1. Mo1 P1 Zr1 (P-62m, no. 189), -1.6% (0001) biaxial strain: DFT (PBE) Fermi-level density of states 0.483 states/eV per atom
2. CsCl-type CsBr (Pm-3m, no. 221), in the CsCl lattice: PET-MAD-S 1.6 (machine-learned potential) (remark: without LO-TO splitting) highest-frequency Γ mode without LO–TO splitting 97 cm-1 [measured: unstrained CsBr (Pm-3m): highest zone-centre phonon 76.39 cm⁻¹ (measured phonon dispersion)]
3. hcp Co (P63/mmc), started as hcp: DFT (PBE) density of states within about 0.2 eV of the Fermi energy 0.893 states/eV per atom, DOS spin polarization near E<sub>F</sub> -65.70 %, max. atomic spin moment m<sub>s</sub> 1.591 μ_B [measured: ordered moment 1.71 μB (powder, for Co)]
4. Al1 Cu2 Ni1 (R-3m, no. 166), uniaxial strain ε = +1.5% along [0001]: EAM (force field) cell volume per atom 12.9 Å^3/atom
5. Cd1 S1 Sn1 Te1 (P4/mmm, no. 123): r2SCAN meta-GGA formation energy from the elements -0.33 eV/atom
6. Hg2 Pb3 S5 (C2/m, no. 12): vdW-DF-cx hole conductivity effective mass (directional harmonic mean) 0.414 m_0
7. ordered Mg<sub>0.5</sub>Cd<sub>0.25</sub>Zn<sub>0.25</sub>S (R-3m, no. 166): DFT (PBEsol) wavenumber of the lowest-lying optical phonon at the Brillouin zone centre (negative if imaginary) 70.51 cm-1, mean clamped-ion dielectric constant 7.121, directionally averaged long-wavelength refractive index 2.669
8. Mo1 N1 Ti1 (I4<sub>1</sub>md, no. 109): SevenNet-l3i5 (machine-learned potential) (remark: without LO-TO splitting) highest-frequency Γ mode without LO–TO splitting 572 cm-1
9. CuInSe2 (Pmn21), +2% biaxial strain in the (010) plane: HSE06 hybrid DFT calculated E<sub>gap</sub> 0.00 eV [measured: unstrained CuInSe2 (phase not stated): band gap 1.01 eV (77 K, electroreflectance)]
10. Sc2AlN3 (Immm): MS2 hole conductivity effective mass (directional harmonic mean) 0.416 m_0
11. S2 W1 (P6<sub>3</sub>/mmc, no. 194), uniaxial strain ε = +0.75% along [1-100]: PET-OMat-S+D3(BJ) (machine-learned potential) cell volume per atom 17.7 Å^3/atom [measured: unstrained S2 W1 (P63/mmc): volume 17.68 Å³/atom (diffraction)]
12. La1 Nb1 O4 (P-4m2, no. 115): HSE06@PBE calculated smallest direct gap 3.896 eV [measured: La1 Nb1 O4 (monoclinic fergusonite, C2/c): band gap 4.35 eV (powder, UV-vis diffuse reflectance)]
13. C1 O8 Si2 Ti1 (C2, no. 5): MACE-MPA-0 (machine-learned potential) formation energy from the elements -2.44 eV/atom
14. rock-salt AgBr: DFT-LDA CBM effective mass 0.17 m_0 [measured: electron mass 0.29 m_e (polaron)]
15. cubic elpasolite Rb<sub>2</sub>KVF<sub>6</sub>: PBE+U net magnetization 0.20 μ_B/atom
16. 4H-SiC, +1% biaxial strain in (10-10), no Poisson relaxation: GFN1-xTB (tight binding) strain energy E<sub>s</sub> 3.511 meV/atom, average of the two in-plane principal stresses (tension taken as positive) 4.884 GPa
17. PbZrO3 (Amm2), +1.12% shear strain between [001] and [010]: DFT (PBEsol) calculated E<sub>gap</sub> 2.48 eV
18. KTl2AsO4 (I-42m): DFT (PBEsol) calculated E<sub>gap</sub> 0.55 eV
19. Cd2 O4 Sn1 Zn1 (P4mm, no. 99): r2SCAN+D3(BJ) formation energy from the elements -1.13 eV/atom
20. ordered In<sub>0.25</sub>Ga<sub>0.25</sub>Al<sub>0.5</sub>P (Cm, no. 8): DFT-LDA cell volume per atom 21.1 Å^3/atom
21. ordered MgSn<sub>0.5</sub>Ge<sub>0.5</sub>O<sub>3</sub> (R3, no. 146): r2SCAN+rVV10 CBM effective mass 0.32 m_0
22. Al1 Cr4 Cu1 S8 (F-43m, no. 216): DFT-LDA max. atomic spin moment m<sub>s</sub> 2.649 μ_B [measured: ordered moment 2.2 μB (for Cr, 2 K, powder neutron diffraction)]
23. Al1 C3 Ru1 Ti5 (R3m, no. 160), uniaxial strain ε = +3% along [0001]: DFT-LDA density of states within about 0.2 eV of the Fermi energy 0.465 states/eV per atom, strain energy E<sub>s</sub> 10.35 meV/atom, tension-positive uniaxial stress 8.615 GPa
24. Br2 Te1 (P4<sub>2</sub>/mnm, no. 136): r2SCAN+D4 calculated smallest direct gap 1.007 eV